First-principles data

formula & space group & theory & cell volume per atom [Å³/atom] & experiment \\
\hline
Se & P2$_1$2$_1$2$_1$ & r2SCAN+rVV10 & 31.7 & Se (P21/c): volume = 28.47 Å³/atom (173 K, diffraction) \\
Eu$_2$BiFeO$_7$ & Imma & r2SCAN+U & 13.2 & - \\
Ca$_2$YbSbO$_6$ & Pc & r2SCAN meta-GGA & 12.9 & - \\
In$_2$SnS & I$\bar{4}$2d & r2SCAN+rVV10 & 30.5 & - \\
La$_2$Rh$_2$Ga & C2/c & r2SCAN meta-GGA & 22.0 & - \\
CsRbHfBr6 & P-31c & r2SCAN+rVV10 & 40.9 & - \\
Ca3LaGa4 & P4/mmm & r2SCAN meta-GGA & 25.0 & - \\
NaCu2CoF6 & P1 & r2SCAN+U & 12.1 & - \\
Cs2KSbBr6 & P21/c & r2SCAN+rVV10 & 38.8 & - \\
MgVNi2 & P4/mmm & r2SCAN meta-GGA & 13.3 & - \\
Sr$_2$MnRh$_3$Sb$_4$ & P$\bar{4}$m2 & r2SCAN meta-GGA & 22.7 & - \\
MnFe$_3$V$_2$(PO$_4$)$_6$ & P1 & r2SCAN+U & 11.9 & - \\
Cs2CePa2Se6 & C2/m & r2SCAN+rVV10 & 36.6 & - \\
KCaRhCl$_6$ & P$\bar{3}$1c & r2SCAN+rVV10 & 27.6 & - \\
RbSi3BO8 & C2 & r2SCAN meta-GGA & 12.9 & - \\
AgHI & C2/m & r2SCAN+rVV10 & 26.1 & - \\
Ba2AcPaAs4 & P2/m & r2SCAN+rVV10 & 32.2 & - \\
Y3Ni2Ge4 & C2/m & r2SCAN meta-GGA & 19.4 & - \\
C$_{15}$H$_{13}$N$_3$O$_2$ & P$\bar{1}$ & r2SCAN+rVV10 & 9.2 & - \\
Li2BeGeSe4 & I-4 & r2SCAN meta-GGA & 21.6 & - \\
SrAg4In4 & I4/m & r2SCAN meta-GGA & 23.9 & - \\
TiNb$_2$As & I$\bar{4}$ & r2SCAN meta-GGA & 17.0 & - \\
FrNpBr$_6$ & R$\bar{3}$m & r2SCAN+U & 40.0 & - \\
LaY$_5$Al$_3$ & P$\bar{6}$2m & r2SCAN meta-GGA & 27.3 & - \\
Li$_4$AuTl$_3$ & P4/mmm & r2SCAN meta-GGA & 19.0 & - \\
Y$_3$Mg$_3$IrCuZn & P$\bar{6}$ & r2SCAN meta-GGA & 21.6 & - \\
LiPbLuSe$_3$ & C2/m & r2SCAN meta-GGA & 24.6 & - \\
Sc2ZnAl3 & Pmm2 & r2SCAN meta-GGA & 17.9 & - \\
Li$_4$FeVTe$_2$O$_{12}$ & P1 & r2SCAN+U & 9.8 & - \\
HfCo$_4$As$_2$ & P4$_2$/mnm & r2SCAN meta-GGA & 13.2 & - \\
C$_8$H$_{13}$BaCoNO$_{10}$ & P$\bar{1}$ & r2SCAN+U+rVV10 & 9.3 & - \\
RbCdSnBr$_5$ & C2/c & r2SCAN+rVV10 & 36.7 & - \\